DFT results

* lead monotelluride (PbTe) [Pm-3m]: BEEF-vdW volume 33.0 Å³ per atom [experiment: PbTe (Fm-3m): volume 33.73 Å³/atom (diffraction)]
* tungsten aluminum oxide (WAlO4) [Cmmm]: PBEsol volume 9.9 Å³ per atom [experiment: WAlO4 (C2/m): volume 9.78 Å³/atom (diffraction)]
* MgZr3Ir2NiIn2 [Amm2]: HSE03+SOC volume 18.2 Å³ per atom
* GaAl4As5 [I-4m2], -1% uniaxial strain along [110]: PET-OMAD-S (machine-learned potential) volume 22.8 Å³ per atom
* chromium nickel fluoride (CrNiF6) [R-3], (0001) in-plane biaxial strain of -1%: GAM volume 12.0 Å³ per atom
* C10H16N2O3Se4 [C2/c]: r2SCAN+D3(BJ) volume 11.1 Å³ per atom
* cobalt nickel silver antimonide (CoNiAgSb4) [C2/m]: r²SCAN volume 20.6 Å³ per atom
* yttrium indium gallium oxide (Y4In3GaO12) [P-1]: MACE-MPA-0 (machine-learned potential) volume 12.9 Å³ per atom
* Heusler AlPd2Ti: TM volume 14.9 Å³ per atom
* barium strontium magnesium telluride (BaSr2MgTe4) [P2/m], P2/m ordering, 46% unlike pairs: PBEsol volume 35.3 Å³ per atom
* rock-salt vanadium(III) nitride: GFN1-xTB (tight binding) volume 8.3 Å³ per atom [experiment: volume 8.77 Å³/atom (diffraction)]
* LiC2Se2 [C2/m]: PBEsol volume 20.3 Å³ per atom
* intermetallic Ni3Mg [I4/mmm]: PBEsol volume 11.7 Å³ per atom
* Zr3HfSTe7 [P3m1], (0001) in-plane biaxial strain of +1.6%: r2SCAN+D3(BJ) volume 30.5 Å³ per atom
* W3MoS8 [Imm2], -3% biaxial strain in the (010) plane: SevenNet-0+D3(BJ) (machine-learned potential) volume 16.5 Å³ per atom
* molybdenum gallium carbide (Mo2Ga2C) [P6_3/mmc], -1.6% strain applied along the [0001] axis: optPBE-vdW volume 14.8 Å³ per atom
* Co2Ir3Al4 [Pmmm], spins parallel: PBEsol volume 16.2 Å³ per atom
* Zr4In2AlGa [Cmmm], +1% biaxial strain in the (001) plane: r²SCAN volume 20.8 Å³ per atom
* C10H6B2F4N4 [C2/m]: rVV10 volume 10.3 Å³ per atom [experiment: volume 10.73 Å³/atom (150 K, diffraction)]
* hafnium zirconium tantalum sulfide (HfZrTaS6) [P3m1], at a pressure of 1 GPa: r2SCAN+D3(BJ) volume 20.8 Å³ per atom
* ZnHgSeTe [C2], P1 ordering, 50% unlike pairs: PBEsol volume 28.1 Å³ per atom
* intermetallic In2LaPt [Cmcm]: PBEsol volume 23.0 Å³ per atom
* intermetallic YScPt2 [P4/mmm]: r²SCAN volume 19.4 Å³ per atom
* Ta5Cr4 [I4/mmm], -2% biaxial strain in the (110) plane: SevenNet-l3i5 (machine-learned potential) volume 15.2 Å³ per atom